We ran HSE06 on SbNO [I212121] (remark: doubtful: two programs disagree under PBEsol) and found that its m<sub>h</sub>* (harmonic average over directions) is 3.641 m₀.
When PtNi<sub>2</sub>Ge<sub>4</sub> [R-3m] is calculated with HSE06, the volume per atom is 15 A^3/atom.
When Rh<sub>7</sub>Sn<sub>3</sub> [C2/m] (pressurized to 9 GPa) is calculated with PET-MAD-S 1.6 (machine-learned potential), the volume per atom is 15 A^3/atom.
When BaHgPb [P6<sub>3</sub>/mmc] is calculated with SevenNet-0 (machine-learned potential) (remark: without LO-TO splitting), the highest optical phonon frequency at Γ is 97 cm^-1.
We ran LDA on Cd<sub>4</sub>N<sub>2</sub>Se [Cmcm] and found that its calculated band-gap energy is 0.0 eV.
Experiment gives C (phase not stated) a band gap of 5.3 eV. We ran HISS on carbon [I4/mmm] and found that its calculated band-gap energy is 0.0 eV.
When Mn<sub>2</sub>Fe<sub>3</sub>Pt<sub>5</sub> [P4/mmm] is calculated with MACE-MPA-0 (machine-learned potential) (remark: not the ground state), the ΔE<sub>f</sub> is -0.3 eV/atom.
We ran PBEsol on B2 MoW [Pm-3m] and found that its lattice parameter a is 3.141 angstrom, its theoretical density is 14.99 g/cm^3 and its avg. NN distance r<sub>NN</sub> is 2.720 angstrom.
When silver thioarsenate [Pmn2<sub>1</sub>] (pressurized to 0.5 GPa) is calculated with r2SCAN (remark: doubtful), the m<sub>h</sub>* (harmonic average over directions) is 0.631 m₀.
When CsAuMnTe<sub>2</sub> [Cmme] (ferromagnetic alignment) is calculated with PBEsol, the magnetization M is 1.0 μB per atom.
We ran r²SCAN+D3(BJ)-ATM on Y<sub>3</sub>ScO<sub>6</sub> [R3] (+1.6% [0001] uniaxial strain, lateral dimensions fixed) (remark: doubtful) and found that its conduction-band effective mass is 1.74 m₀.
When SnSe2 (P-3m1) is measured, the Debye temperature is 180 K (1T, CdI2-type, powder, calorimetric, low-temperature heat capacity). We ran r²SCAN+D3(BJ) on 1T-SnSe2 [P-3m1] and found that its Debye temperature from elastic wave velocities is 205.1 K.
When NbW<sub>5</sub> [C2/m] is calculated with PBEsol, the volume per atom is 16 A^3/atom.
When NbMo2S4 [C2/m] is calculated with MS-PBEl, the volume per atom is 17 A^3/atom.
When Fe3Pt2Ni3 [P-4m2] is calculated with EAM (force field), the volume per atom is 12 A^3/atom.
We ran r2SCAN on YSc<sub>4</sub>Ir<sub>5</sub> [P4/mmm] and found that its ΔE<sub>f</sub> is -1.1 eV/atom.
When Lu<sub>5</sub>Sb<sub>3</sub>S [P6<sub>3</sub>/mcm] is calculated with PET-OMAD-S (machine-learned potential), the bulk modulus is 70 GPa.
We ran PBEsol+DMFT on VZr<sub>3</sub>Se<sub>5</sub>Te<sub>3</sub> [P3m1] and found that its max. long-lived d moment (PM state) is 1.721 Bohr magnetons, its largest equal-time local magnetic moment of any d shell is 2.357 Bohr magnetons and its mass enhancement m*/m is 2.728.
We ran r2SCAN on VPd5Si [P4/mmm] and found that its volume per atom is 15 A^3/atom.
When Pt<sub>3</sub>NiS<sub>8</sub> [R-3m] is calculated with r²SCAN+D3(BJ), the calculated band-gap energy is 0.3 eV.
When Hg3Zn5S6Se2 [P3m1] (+0.8% biaxial strain in the (0001) plane) is calculated with optPBE-vdW, the volume per atom is 24 A^3/atom.
When PtZr<sub>3</sub>S<sub>6</sub>Se<sub>2</sub> [R-3m] is calculated with r²SCANh, the volume per atom is 23 A^3/atom.
When Y<sub>2</sub>Hf<sub>2</sub>Ni<sub>3</sub> [R-3m] is calculated with r2SCAN, the mean density of states in a window of roughly ±0.2 eV centred on E<sub>F</sub> is 0.650 states/eV per atom.
We ran r²SCAN+D3(BJ) on C<sub>2</sub>N<sub>2</sub>S<sub>2</sub>Se [Pnma] (biaxially strained by +3.6% in the (001) plane, cell otherwise fixed) and found that its conduction-band effective mass is 0.85 m₀.